r2SCAN+D3(BJ)-ATM predicts that CsRbHfCl6 (space group F-43m) has a theoretical E_gap of 4.60 eV.
PET-OMat-S (machine-learned potential) gives In2AlNSb2 (space group P3m1) an average volume per atom of 26.7 Å^3/atom.
vdW-DF3-opt2 gives In4AsPSb2 (space group Cm) a theoretical E_gap of 0.00 eV.
When unstrained InSb (F-43m) is measured, the volume is 33.98 Å³/atom (diffraction). PBEsol predicts that zinc-blende InSb (space group F-43m) (+1.5% biaxial strain in the (111) plane) has an average volume per atom of 35.3 Å^3/atom.
PET-OMAD-S+D3(BJ) (machine-learned potential) predicts that Sc2GaAlN4 (space group P4/mmm) has a bulk modulus K of 222 GPa.
PBEsol predicts that MoCoRh5Ge (space group Pmmm) has a bulk modulus K of 274 GPa.
r2SCAN+D3(BJ) predicts that SbO2At (space group Cmcm) ((001) in-plane biaxial strain of +1%) (remark: without LO-TO splitting) has a highest Γ-point phonon frequency of 694 cm-1.
HSE06 predicts that ordered SrSe0.8Te0.2 (space group Immm) (+3.6% [001] uniaxial strain) has a theoretical min. direct gap of 2.810 eV.
MACE-MPA-0 (machine-learned potential) predicts that CaZn2Al2 (space group P4/mmm) (remark: without LO-TO splitting) has a highest Γ-point phonon frequency of 251 cm-1.
Experimentally, unstrained SiC (3C, F-43m) has a smallest direct gap of 6.0 eV (298 K). GLLB-SC gives 4H-silicon carbide (+1.6% [11-20] uniaxial strain) a theoretical min. direct gap of 4.657 eV.
r2SCAN gives ordered Zr0.5Ti2.5Sn (space group I4/mmm) an E_f of -0.29 eV/atom.
revPBE0 predicts that Pb3Hf2O7 (space group I4/mmm) (remark: without LO-TO splitting) has a highest Γ-point phonon frequency of 711 cm-1.